Simulation summary

VNi (space group P4/mmm)
functional: r2SCAN
lowest zone-centre optic mode frequency (negative when imaginary): 206.6 cm⁻¹

V2MoP3 (space group R32)
functional: RPA@r²SCAN
energy relative to the composition-weighted average of MoP and VP in their P-6m2 forms: -7.362 meV/atom

Li2Ag2TiS4 (space group I-42m)
functional: PET-OMAD-S+D3(BJ) (machine-learned potential)
K_0: 37 GPa

AlNiPt2 (space group P4/mmm)
functional: HSEsol
remark: doubtful: the cell and its end members may not have kept one structure
energy relative to the composition-weighted average of NiPt and AlPt in their P4/mmm forms: -152.9 meV/atom

2H-silver aluminum oxide, uniaxial [0001] strain of +2%
functional: r2SCAN
mean atomic volume: 11.2 Å³ per atom
measured: unstrained AgAlO2 (P63/mmc): volume 11.09 Å³/atom (diffraction)

ordered Ti2BiSb2.5As0.5 (space group Amm2), ε_biax = +2.4% in the (010) plane
functional: r²SCAN+D3(BJ)-ATM
mean atomic volume: 22.1 Å³ per atom

La2Rh2Ag (space group P2/m)
functional: PBEsol
remark: doubtful: it relaxed to a cell whose proportions differ from the given one's by over 8%; without LO-TO splitting
maximum zone-center phonon frequency (no LO-TO splitting): 170 cm⁻¹

Mg2Si2P3As (space group C2)
functional: r²SCAN+D4
lowest zone-centre optic mode frequency (negative when imaginary): 112.6 cm⁻¹
average ε_∞: 7.957
static refractive index n(0) averaged over directions: 2.821

ordered CaZr0.5Ti0.5O3 (space group C2/m), in the unit cell of Sr2ZrTiO6
functional: PBEsol
remark: without LO-TO splitting
maximum zone-center phonon frequency (no LO-TO splitting): 739 cm⁻¹

SrCuPb (space group P6_3/mmc)
functional: PBEsol
mean atomic volume: 26.2 Å³ per atom

HfTi2S5Se (space group P3m1), in the unit cell of HfZr2S5Se
functional: HSE06+D3(BJ)
calculated lowest direct bandgap: 0.861 eV

scheelite hafnium germanate
functional: r2SCAN
unit-cell parameter a: 4.854 Å
lattice constant c: 10.52 Å
ρ: 8.443 g/cm^3
mean nearest-neighbour distance: 1.831 Å
smallest first-neighbour distance of hafnium: 2.129 Å
distance from Hf to its farthest first-shell neighbor: 2.258 Å
measured: a = 4.849 Å (scheelite, X-ray diffraction)

W2IrRu (space group P4/mmm)
functional: PBEsol
K_0: 349 GPa

TiNiCo4 (space group F-43m), in the unit cell of TiIrCo4
functional: PBEsol
remark: doubtful; without LO-TO splitting
maximum zone-center phonon frequency (no LO-TO splitting): 394 cm⁻¹

Ga3AlPBi3 (space group Pmm2)
functional: HSE06
G_Hill: 30.11 GPa
aggregate Young's modulus Y (VRH): 75.52 GPa
ν_H: 0.254
longitudinal sound speed in the polycrystalline material: 3.758 km s⁻¹
aggregate shear-wave velocity V_S: 2.158 km s⁻¹
Debye temperature from elastic constants: 233.1 K

NbAl (space group P4/nmm)
functional: LDA
DOS near E_F (about ±0.2 eV): 0.772 states/eV per atom
average electron speed at the Fermi level: 3.743 10⁵ m/s

TiWCu2Ge4 (space group P4mm)
functional: PET-OMat-S (machine-learned potential)
K_0: 128 GPa

K3Ca2F7 (space group I4/mmm)
functional: MS0
mean atomic volume: 18.3 Å³ per atom

CsHSe (space group R3m)
functional: PBEsol
mean atomic volume: 32.3 Å³ per atom

SrMgCu2 (space group R3m), in the unit cell of SrMgZn2
functional: r2SCAN
mean nearest-neighbour distance: 2.778 Å
mean distance d_avg of the 6 nearest atoms from the Cu site: 2.659 Å

KTlIn2Cl4 (space group P2/m)
functional: vdW-DF2
remark: doubtful
orientationally averaged effective hole mass (harmonic average): 0.500 mₑ

GaAl2P2Sb (space group I-4m2), at a pressure of 4 GPa
functional: r2SCAN
mean atomic volume: 22.1 Å³ per atom

Ti4C2SbTe (space group P-6m2)
functional: MS2
DOS near E_F (about ±0.2 eV): 0.548 states/eV per atom

Na3TaSe4 (space group I-42m)
functional: HSE06
K_0: 20 GPa